formula, symmetry, measured, theory, remark, result
orthorhombic Al4SiC4, Pnma, "Al4SiC4 (hexagonal, P63mc): density = 3.03 g/cm³; Al4SiC4 (hexagonal wurtzite-type Al4SiC4, P63mc): smallest direct gap = 3.2 eV (phase modulated spectroscopic ellipsometry)", DFT-HSE06, -, computed E_g^dir 2.07 eV; ρ 3.05 g/cm3; E_compound − E_competing phases 32 meV per atom
chalcopyrite zinc tin arsenide, I-42d, "band gap = 0.59 eV (single crystal), band gap = 0.73 eV (chalcopyrite, at Γ)", DFT-HSE06, -, computed E_g^dir 0.70 eV; computed energy gap including spin-orbit interaction 0.58 eV
hexagonal RbYTe2, P63/mmc, -, DFT-HSE06, -, computed E_g^dir 2.92 eV; computed energy gap including spin-orbit interaction 1.78 eV
tetragonal bismuth oxybromide, -, "smallest direct gap = 3.0 eV (293 K, optical absorption), band gap = 2.8 eV (matlockite (PbFCl type), approximate)", DFT-HSE06, -, computed E_g^dir 3.30 eV; computed energy gap including spin-orbit interaction 2.69 eV
Cu3VSe4, P-43m, -, DFT-HSE06, -, computed E_g^dir 2.01 eV; computed energy gap including spin-orbit interaction 1.69 eV
orthorhombic ordered CdTe0.75Se0.25, Pmm2, -, DFT-HSE06, -, computed E_g^dir 1.39 eV
cubic samarium dititanate (Sm2Ti2O7), Fd-3m, "optical gap = 3.8 eV (pyrochlore, powder, 298 K, direct, UV-visible absorption Tauc plot)", DFT-HSE06, 4f levels left out, computed E_g^dir 4.49 eV
BiInO3, R3c, -, DFT-HSE06, -, computed E_g^dir 4.40 eV; computed energy gap including spin-orbit interaction 3.73 eV
Mn2TiO6, P-31m, -, DFT-HSE06, -, computed E_g^dir 3.04 eV
monoclinic Y2FeCrO6, P21/c, -, DFT-HSE06, -, computed E_g^dir 3.53 eV
monoclinic Cu2CdSnTe2S2, C2, -, DFT-HSE06, -, computed E_g^dir 0.91 eV; computed energy gap including spin-orbit interaction 0.81 eV
triclinic SrSi2B2O8, P-1, -, DFT-HSE06, -, computed E_g^dir 8.37 eV
cubic Ba2MgTeO6, Fm-3m, -, DFT-HSE06, -, computed E_g^dir 3.94 eV
Ga3O3N, Ima2, -, DFT-HSE06, -, computed E_g^dir 2.53 eV; computed energy gap including spin-orbit interaction 2.53 eV
orthorhombic K2NdBr5, Pnma, -, DFT-HSE06, 4f levels left out, computed E_g^dir 5.17 eV
orthorhombic rubidium cadmium bromide (RbCdBr3), Pnma, -, DFT-HSE06, -, computed E_g^dir 4.15 eV; computed energy gap including spin-orbit interaction 3.98 eV
delafossite copper gallium oxide, R-3m, "band gap = 2.55 eV (powder, optical absorption), density = 6.034 g/cm³ (X-ray); CuGaO2 (Pna21): optical gap = 1.47 eV (at an unstated temperature, by diffuse reflectance, on a powder)", r²SCANh, -, computed E_g^dir 3.35 eV; computed energy gap including spin-orbit interaction 2.18 eV; ρ 6.34 g/cm3; E_compound − E_competing phases -20 meV per atom
orthorhombic ordered Mg0.75Zn0.25S, Pmn21, -, DFT-HSE06, -, computed E_g^dir 4.31 eV
trigonal barium zinc niobate (Ba3ZnNb2O9), P-3m1, -, DFT-r2SCAN, -, computed E_g^dir 3.56 eV
α-zinc diphosphide, -, smallest direct gap = 2.46 eV (optical spectra), DFT-HSE06, -, computed E_g^dir 2.27 eV
tetragonal AgCuCdSiTe4, I-4, -, HSE06+D3, -, computed E_g^dir 1.32 eV; computed energy gap including spin-orbit interaction 1.09 eV; ρ 6.04 g/cm3; E_compound − E_competing phases 10 meV per atom
monoclinic lead zinc niobate (Pb3ZnNb2O9), Cm, -, DFT-HSE06, -, computed E_g^dir 3.68 eV
trigonal Ba5Cr5O14, P-3m1, -, DFT-HSE06, -, computed E_g^dir 1.98 eV; ρ 5.74 g/cm3; E_compound − E_competing phases 7 meV per atom
Pb3SnTe4, R-3m, -, HSE06+D3, -, computed E_g^dir 0.76 eV; computed energy gap including spin-orbit interaction 0.00 eV; ρ 8.09 g/cm3; E_compound − E_competing phases 6 meV per atom